First-principles data

According to r2SCAN+rVV10, Ta₂VCo₂Ni (space group C2/m, monoclinic) has a volume of 12.9 Å³ per atom.

At the r2SCAN+rVV10 level, MgZnSn₂O₆ (space group R3, rhombohedral) shows a volume of 11.2 Å³ per atom.

According to r²SCAN, Mg₂LaPt₂ (space group I4/mmm, tetragonal) has a volume of 21.1 Å³ per atom.

According to SevenNet-l3i5 (machine-learned potential), ZrGeO4 (space group Cmmm) (-2.25% uniaxial strain along [100]) has a volume of 11.4 Å³ per atom. In the lab, unstrained ZrGeO4 (I41/a) shows a volume of 10.41 Å³/atom (diffraction).